First-principles data

## delafossite CuFeO2 (R-3m)
r²SCAN+rVV10 results
average volume per atom: 11.2 Å3/atom
expt.: volume = 11.41 Å³/atom (diffraction)